Compound, Space group, Method, Result, experiment
zinc blende AlAs, -, revPBE, reciprocal of the direction-averaged inverse hole effective mass 0.240 m_0, -
zinc blende GaP, -, PET-OMAD-S (machine-learned potential), average volume per atom 20.1 Å^3/atom, volume 20.24 Å³/atom (diffraction)
Ti2InC, No. 194, DFT (PBEsol), lattice parameter a 3.108 angstrom; c lattice constant 14.03 angstrom; calculated density 6.298 g cm⁻³; nearest-neighbor distance averaged over all atoms 2.330 angstrom, "a = 3.133, c = 14.1 Å (211 MAX phase, hexagonal, powder, 300 K, synchrotron XRD), density 6.2 g/cm³ (theoretical density from lattice parameters)"
ScPt2In, Fm-3m, DFT (PBEsol), DOS within ~0.2 eV of EF 0.451 states/eV per atom; mean Fermi speed 7.488 10⁵ m/s, -